We ran HSE06@PBE on strontium aluminum tantalate (No. 123) (6 GPa) and found that its calculated E_gap is 2.9 eV.

We ran DFT-PBE on Pb2SnSeTe2 (P-3m1) and found that its calculated E_gap is 0.4 eV.

We ran HSE06@PBE on a 2D form of SnPbSSe (isotropic in-plane strain of +2.25%) and found that its calculated E_gap is 1.3 eV.

When hafnium zirconate (No. 115) is calculated with PBE0, the calculated E_gap is 6.7 eV.

When anhydrous sodium sulfate-III is calculated with B3LYP, the calculated E_gap is 7.0 eV.

We ran DFT-r2SCAN on Mg2CdIn2SiO8 (No. 8) (biaxially strained by +1.6% in the (001) plane, cell otherwise fixed) and found that its calculated E_gap is 1.9 eV.

When Nb2WCN2 (Pm) is calculated with DFT-r2SCAN, the calculated E_gap is 0.0 eV.

We ran r²SCAN+D3(BJ) on Ga5AlN6 (No. 146) (ε = +1% along [0001], all other strain components zero) and found that its calculated E_gap is 2.8 eV.

Experiment gives InF3 (R-3c) at ambient pressure a band gap of 8.2 eV. We ran PBE0@PBE on indium(III) fluoride (No. 167) (8 GPa) and found that its calculated E_gap is 7.3 eV.

When monoclinic aluminium niobate (No. 12) (+1% uniaxial deformation along [001]) is calculated with HSE06@PBE, the calculated E_gap is 5.5 eV.

We ran DFT-PBE on barium aluminum niobate (No. 123) and found that its calculated E_gap is 0.3 eV.

When unstrained Te (P3221) is measured, the band gap is 0.33 eV. We ran GW (G₀W₀@PBE) on tellurium-I (biaxially strained by +1.5% in the (10-10) plane, cell otherwise fixed) and found that its calculated E_gap is 0.4 eV.

When MgBi2TiO6 (No. 148) (+3% isotropic strain within the (0001) plane) is calculated with B3LYP, the calculated E_gap is 4.2 eV.

We ran DFT-HSE06 on lanthanum gadolinium oxide (No. 156) (+2% isotropic strain within the (0001) plane) and found that its calculated E_gap is 5.5 eV.

When WSnSe4 (P-6m2) (-1.2% biaxial strain in the (0001) plane) is calculated with DFT-PBE, the calculated E_gap is 0.0 eV.

When GeSn4S2Te3 (I4mm) is calculated with DFT-r2SCAN (remark: doubtful: the gap is so narrow that the bands may be crossed or inverted), the calculated E_gap is 0.1 eV.